Simulation summary

Within vdW-DF-cx, HfMo<sub>3</sub>Nb (R3m, #160) is found to have an average DOS within approximately ±0.2 eV of the Fermi level of 0.673 states/eV per atom.

Within PBEsol, H<sub>4</sub>PdPtRb<sub>4</sub> (Cmmm, #65) is found to have a bulk modulus B of 17 GPa.

Within HSE06, ordered LiGeAs<sub>0.25</sub>P<sub>0.75</sub> (R3m, #160) is found to have a single-crystal elastic constant C33 of 41.68 GPa, a single-crystal elastic constant C44 of 13.22 GPa, a maximum zone-centre vibrational frequency of the computational cell of 370.9 cm^-1, a polycrystalline Poisson's ratio ν (Hill average) of 0.238, a polycrystalline P-wave velocity of 4.606 km/s and a transverse acoustic velocity v<sub>T</sub> in polycrystalline form of 2.702 km/s.

As<sub>2</sub>CaCu<sub>2</sub>La (P-3m1, #164) (at the lattice parameters of CaLaPd<sub>2</sub>As<sub>2</sub>) was studied in r²SCAN, where its wavenumber of the lowest-lying optical phonon at the Brillouin zone centre (negative if imaginary) equals 83.40 cm^-1.

Within LDA, Ti5Al2 (C2/m) (at 12 GPa) is found to have an average DOS within approximately ±0.2 eV of the Fermi level of 0.943 states/eV per atom.

Within AFQMC, sinoite (N<sub>2</sub>OSi<sub>2</sub>) is found to have a cohesion energy of 6.229 eV/atom.

MoV (P4/mmm, #123) (superlattice, 3/3 stacking) was studied in HISS, where its calculated band-gap energy equals 0.00 eV.

Within MACE-MPA-0+D3(BJ) (machine-learned potential), Cl<sub>2</sub>FOP (P2<sub>1</sub>/c, #14) (remark: without LO-TO splitting) is found to have a maximum zone-center phonon frequency (no LO-TO splitting) of 1242 cm^-1.

Within optPBE-vdW, Ag<sub>2</sub>S<sub>3</sub>SeSiSr (P1, #1) is found to have a calculated E<sub>g</sub>^dir of 1.214 eV.

Hf2O (Pnnm) was studied in PBEsol, where its average DOS within approximately ±0.4 eV of the Fermi level equals 0.367 states/eV per atom and its maximum zone-centre vibrational frequency of the computational cell equals 450.7 cm^-1.

Rh<sub>9</sub>Sb<sub>2</sub>Ti (P-3m1, #164) (at the lattice parameters of TiV<sub>2</sub>Rh<sub>9</sub>) was studied in GAM, where its average DOS within approximately ±0.4 eV of the Fermi level equals 0.759 states/eV per atom.

Within CAM-B3LYP, lime (CaO) (8 GPa) is found to have a cell volume per atom of 13.1 Å3/atom. Measurements on CaO (Fm-3m) at ambient pressure find a volume of 13.91 Å³/atom (diffraction).